Computed values

## Be1 Cl4 Cu1 K1 [I$\bar{4}$]
r2SCAN results
calculated band gap E$_g$: 3.1 eV

## Cd1 Li4 Sb2 [Pmn2$_1$]
HSE06 results
calculated band gap E$_g$: 1.3 eV

## ZnTiN2 [Pmc21]
HSE06 results
calculated band gap E$_g$: 3.5 eV

## Bi2 K1 Pt1 Rb1 [Cmcm]
HSE06 results
calculated band gap E$_g$: 0.7 eV

## Ga2 Se5 [I4/m]
HSE06 results
calculated band gap E$_g$: 2.3 eV

## Ca2 Cl7 Cs3 [I4/mmm]
HSE06 results
calculated band gap E$_g$: 6.6 eV

## Li1 O1 Sb1 Sr2 [P4/mmm]
G0W0 with spin-orbit coupling results
calculated band gap E$_g$: 1.0 eV

## Ac2 Mg1 O4 [I4/mmm]
HSE06 results
calculated band gap E$_g$: 3.9 eV

## PdAu2O4 [I41/a]
HSE06 results
calculated band gap E$_g$: 1.2 eV

## C1 F2 Li4 N2 [C2/m]
HSE06 results
calculated band gap E$_g$: 5.6 eV

## Bi2 Cs2 Sn1 [Ibam]
G0W0 with spin-orbit coupling results
calculated band gap E$_g$: 0.8 eV

## Ba7HfSn6O21 [R-3]
HSE06 results
calculated band gap E$_g$: 3.4 eV

## F1 N1 Th1 [R$\bar{3}$m]
r2SCAN+D4 results
calculated band gap E$_g$: 2.6 eV
lab value: band gap 3.0 eV (approximate experimental value)

## Mg3 Rh5 [Im$\bar{3}$m]
r2SCAN results
calculated band gap E$_g$: 0.0 eV

## Cd1 O6 Si1 Te1 [P312]
HSE06 results
calculated band gap E$_g$: 4.4 eV

## Mo1 O5 Tl4 [C2]
DD-r2SCANH with spin-orbit coupling results
calculated band gap E$_g$: 2.8 eV

## C1 Na2 O3 [C2/c]
HSE06 results
calculated band gap E$_g$: 6.1 eV

## SrMgZnP2 [P3m1]
r2SCAN+rVV10 results
calculated band gap E$_g$: 1.4 eV

## BiSbTeS2 [R3m]
HSE06 results
calculated band gap E$_g$: 1.1 eV

## Er1 O4 P1 [Cmcm]
HSE06 results
remark: 4f levels left out
calculated band gap E$_g$: 6.7 eV

## Al1 H6 Li1 Sr1 [F$\bar{4}$3m]
r2SCAN results
calculated band gap E$_g$: 3.5 eV

## Ni2In-type SrH$_2$
HSE06 results
calculated band gap E$_g$: 2.2 eV

## alpha-Li$_2$O
HSE06 results
calculated band gap E$_g$: 6.7 eV
lab value: band gap 8.0 eV (single crystal)

## Os1 Te2 [Pnnm]
HSE06 results
calculated band gap E$_g$: 1.1 eV